crystal  space group  experimental value  method  remark  atomic volume [A^3/atom]
NP5W6  P-62m, hexagonal  -  PBEsol  -  13.6
InSe3Sn  P-31m, trigonal  -  HSE06+D3  -  28.3
C3Hf2Zr2  P-1, triclinic  -  MACE-MPA-0 (machine-learned potential)  -  14.6
BaFeRhP2  I-4m2  -  MACE-MPA-0 (machine-learned potential)  -  19.3
BaGeNi  Pnma, orthorhombic  volume 25.03 Å³/atom (293 K, diffraction)  PBEsol  -  24.1
S4SnTi  P21/c, monoclinic  -  r2SCAN+SOC  -  19.4
AsAuZr4  P4/mcc, tetragonal  -  r2SCAN  -  20.5
AsGaInP  P2221, orthorhombic  -  PET-OMAD-S (machine-learned potential)  -  24.0
CaCoIrSi2  I-4m2, tetragonal  -  PET-OMat-S (machine-learned potential)  -  16.1
Te  Pm-3m, cubic  Te (P3121): volume 33.94 Å³/atom (diffraction)  LDA  -  30.4
EuFe2Si2  I4/mmm, tetragonal  -  PBEsol  doubtful  15.1
TaNb2W6Al3  Immm  -  PET-OMAD-S (machine-learned potential)  doubtful: it relaxed to a cell whose proportions differ from the given one's by over 8%  15.9
Sc4Ni3PtPd4Zn2Cd2  Fmm2  -  PBEsol  -  15.3
LaTa2Fe3  P4/mmm  -  r2SCAN+rVV10  -  15.9
Al3LaMn  Pm-3m, cubic  -  PBEsol  -  19.2
Ba4LaO5  I4, tetragonal  -  SevenNet-l3i5 (machine-learned potential)  -  21.7
Ag3CoCu2  C2/m, monoclinic  -  PBEsol  -  13.9
InLiO6Si2 clinopyroxene  -  volume 11.19 Å³/atom (diffraction)  PBEsol  -  11.3
BiOS2Sb  Cm, monoclinic  -  WC  -  21.6
Au3Ba2O6Sr  C2/m, monoclinic  -  r2SCAN  -  22.1
CoCu2Ni  P-6m2, hexagonal  -  PBEsol  -  10.8
MoRhTi3  Cmcm, orthorhombic  -  r2SCAN  -  15.4
Cs2F4V  I4/mmm, tetragonal  -  HSE06  not the ground state  19.6
Al4Cd3PtSr2  P-4m2, tetragonal  -  HSE06  -  23.1